crystal; symmetry; experiment; theory; ΔEf [eV per atom]
beta-MoTe2; -; formation enthalpy -84 kJ/mol, or -0.2902 eV/atom (powder, 298.15 K, quoted from O'Hare and Hope); vdW-DF3-opt2; -0.24
UPt6Cu; #123; -; r2SCAN; -0.51
Y3C; #12; -; rev-vdW-DF2; -0.23
RbCuHfTe3; #62; -; HSE06; -0.93
Sr3Ag11; Immm; -; r2SCAN; -0.19
Zr3Te2; #139; -; vdW-DF3-opt2; -0.74
Mg2B; #164; -; r2SCAN; -0.07
Ti5Nb5Ge6; #38; -; r2SCAN; -0.61
Zr5Sn3O; #193; -; r2SCAN; -1.14
BiCuOSe; P4/nmm; -; r2SCAN; -0.72
ThAl4Si2; #65; -; r2SCAN; -0.24
PbGa4O8; #12; -; HSE06; -1.66
BaPt; #63; -; r2SCAN; -0.84
Hf3Zr9O4; #155; -; r2SCAN; -1.50
Ba3Sc(CO3)F7; #63; -; r2SCAN; -3.66
SrAl12O19; #186; -; r2SCAN; -3.32
GaGeS; #166; -; vdW-DF3-opt2; -0.40
NiPt3O6; Pbam; -; r²SCAN+U; -0.83
LaAuO2; #11; -; r2SCAN; -2.37
Sc4CS2; Cmmm; -; r2SCAN; -1.48
Tl3F5; #62; -; r²SCAN0; -2.03
Pd8Au2Al; #12; -; r2SCAN; -0.29
TiTa5C4; #12; -; r2SCAN; -0.70
hcp Cd; P63/mmc; Cd (α): formation enthalpy -0.14 kcal/mol, or -0.00607 eV/atom (298 K, relative to γ-Cd); r2SCAN; -0.01
DyFeO3; #221; DyFeO3 (Pnma): formation enthalpy -1370 kJ/mol (298.15 K, solid-state electrochemical cells and DSC); r²SCAN+U; -2.57
VS; #194; formation enthalpy -188 kJ/mol, or -0.974 eV/atom (B8, 298 K); r2SCAN; -1.33
wurtzite-stannite Ag2HgGeS4; -; -; HSE06; -0.32
Ce2Fe12P7; P-6; -; r2SCAN; -0.54
Nd2Cu2Hg; Cmmm; -; r2SCAN; -0.34
Al3CrO6; R3; -; r2SCAN; -3.07
α-Zr; P63/mmc; -; r2SCAN; 0.01
PrZnGa; P63/mmc; -; r2SCAN; -0.62